| Compound | Space group | System | observed | Theory | Remark | Result |
|---|---|---|---|---|---|---|
| Zn8Ti6V6N9 | P-3 | - | - | DFT (r2SCAN) | - | bulk modulus 149 GPa |
| λ-tantala | - | - | Ta2O5 (Amm2): band gap 4.0 eV (powder, diffuse reflectance); Ta2O5 (orthorhombic): band gap 4.1 eV | hybrid DFT (HSE06) | - | calculated least direct gap 3.75 eV; calculated band gap with spin-orbit coupling 3.72 eV |
| orthorhombic PrC12Br2 | Immm, No. 71 | - | - | r2SCAN+rVV10 | - | density 3.50 g/cm³; energy above competing phases 75 meV/atom; states at Fermi level 0.15 per eV per atom |
| InGa4As5 | P21 | - | Ga0.8In0.2As (alloy, F-43m): band gap 1.13 eV (film, 300 K, direct, epitaxial single crystal on (100) GaAs, n = 1e17 to 1e18 cm-3, electroreflectance) | G0W0 with spin-orbit coupling | - | calculated band gap 1.1 eV |
| CsNbN2 | I-42d | - | - | DFT (r2SCAN) | - | volume 21 Å³/atom |
| Na8Bi3Nb4SbO24 | R3 | - | - | DFT (r2SCAN) | - | magnetic moment 0.0 μB/atom |
| W8CuSi15 | P4mm | - | - | DFT (r2SCAN) | - | formation energy -0.2 eV/atom |
| delafossite copper scandium oxide | R-3m, No. 166 | - | optical gap 3.88 eV (3-layer polytype, powder, UV-vis absorption spectra) | HSEsol | - | calculated band gap 3.6 eV |
| PrCu16Zn7AlGe7S32 | Cm | - | - | B3LYP | - | formation energy -0.7 eV/atom |
| trigonal KBiTeO6 | P312, No. 149 | - | - | the study of doping limits (r2SCAN, against HSE06's band edges) | - | p-type doping limit above the valence-band top 2.53 eV |
| monoclinic Mg17Zn5Ga2Se24 | Pm, No. 6 | - | - | HSEsol | - | magnetic moment 0.0 μB/atom |
| tetragonal HgInAlSiAs4 | I-4, No. 82 | H interstitial defect (H_i) | - | the study of a defect (r2SCAN, against HSE06's band edges) | - | defect's formation energy in mid-gap, under the growth that favours it 1.26 eV |
| cubic La4Pt6O19 | Pn-3, No. 201 | - | - | DFT (r2SCAN) | - | largest atomic moment 0.13 μB; magnetisation 0.06 T; size of the spin polarisation at Fermi level 98 % |
| triclinic TlGa9(OH)10F20 | P-1, No. 2 | gap: G0W0, wavelength: 589, thickness: 500 | - | r2SCAN with independent particles and G0W0's gap, where absorption reaches 1 per μm | by direct transitions alone, 0.13 eV above the indirect gap | photon energy at which absorption reaches 1 per μm 6.77 eV |
| trigonal Fe2Co | P-3m1, No. 164 | (10-10) surface | - | DFT (r2SCAN) | - | surface energy 2.9 J/m2 |
| orthorhombic NaAl7Cr7Sb8TeO48 | Cmm2, No. 35 | - | - | r2SCAN+U | the magnetic order is undecided | magnetic moment 0.2 μB/atom |
| trigonal KNbTeO6 | P312, No. 149 | - | - | DFT (r2SCAN) | - | volume 16 Å³/atom |
| rhombohedral NiZr8As4Te8 | R-3m, No. 166 | compare: mixture | - | DFT (LDA) | - | volume in LDA 22.82 Å³ per atom; formation energy in LDA -1.008 eV per atom; largest moment on an atom in LDA 0.00 μB |
| tetragonal Hf3Os4Sn | P4/mmm, No. 123 | - | - | DFT (r2SCAN) | - | formation energy -0.6 eV/atom |
| monoclinic TlGaI4 | P21/c, No. 14 | (1 0 -1) surface | - | r2SCAN+rVV10 | - | surface energy 0.2 J/m2 |
| rhombohedral Ti5N6H2 | R-3m, No. 166 | - | - | DFT (r2SCAN) | - | volume 9 Å³/atom |
| monoclinic Sr3LaAlNb4SiO14 | P21, No. 4 | - | - | SCAN | - | formation energy -3.1 eV/atom |
| monoclinic InHf2S4 | P2/m, No. 10 | (0 0 1) surface | - | r2SCAN+rVV10 | - | surface energy 0.2 J/m2 |
| triclinic Sc31As10S30 | P1, No. 1 | - | - | r2SCAN+rVV10 | - | density 3.52 g/cm³; energy above competing phases 33 meV/atom; cohesive energy 5.59 eV/atom; states at Fermi level 0.17 per eV per atom |
| monoclinic LaSiC6 | P2/m, No. 10 | - | - | r2SCAN+D4 | - | volume 12 Å³/atom |
| molybdenum(VI) oxide-II | - | - | - | DFT-PBEsol | - | magnetic moment 0.0 μB/atom |
| Re23OsAl24Si24 | Amm2 | compare: mixture | - | RPBE | - | volume in RPBE 13.90 Å³ per atom; formation energy in RPBE -0.402 eV per atom |
| rhombohedral Cs2Li6HfTe6 | R-3, No. 148 | - | - | r2SCAN+rVV10 | - | magnetic moment 0.0 μB/atom |
| rhombohedral Zr15WO9N16 | R3, No. 146 | - | - | DFT (r2SCAN) | - | volume 13 Å³/atom |
| tetragonal strontium gallium tantalate | I4/m, No. 87 | (1 0 0) surface | - | DFT (r2SCAN) | - | surface energy 1.4 J/m2 |
| cubic Cu3AuSn | P213, No. 198 | - | - | DFT (r2SCAN) | - | magnetic moment 0.0 μB/atom |
| triclinic SrLa3Hf2Ru2O12 | P1, No. 1 | neutral O monovacancy (V_O) | - | DFT (r2SCAN) | - | change of the net moment by a vacancy 0.01 μB |